With DFT-PBEsol, we obtain for SnGeSi2O8 (Imm2) a calculated E_g^dir of 2.618 eV. Calculations on ruthenium monosilicide (RuSi) (P2_13) (on the lattice of FeSi) with DFT-PBEsol yield a calculated E_g^dir of 0.266 eV. With HSE06@PBE, we obtain for silica (SiO2) (P1) (-1% biaxial strain in the (001) plane) a calculated E_g^dir of 7.509 eV. As measured, unstrained SiO2 (P42/mnm) has an optical gap of 8.75 eV (single crystal, 290 K, optical absorption threshold). Calculations on antifluorite Na2Se (Fm-3m) (+2% uniaxial strain along [001]) with GW (G0W0 from PBE) yield a calculated E_g^dir of 3.410 eV. With HSE06@PBE, we obtain for Ga4Al2P3Sb3 (P-4m2) (-1.2% uniaxial strain along [110]) a calculated E_g^dir of 0.844 eV. With hybrid DFT (HSE06), we obtain for Ag2ZnSnS4 (I-42m) (+1.8% shear strain between [110] and [001]) a calculated E_g^dir of 1.204 eV. Calculations on Sc4Al3N7 (R-3m) (-3% biaxial strain in the (0001) plane) with LAK yield a calculated E_g^dir of 2.014 eV. Calculations on rock-salt strontium telluride with hybrid DFT (HSE06) yield a calculated E_g^dir of 3.065 eV. Experimentally, SrTe (Fm-3m) has a smallest direct gap of 3.6 eV (optical spectroscopy).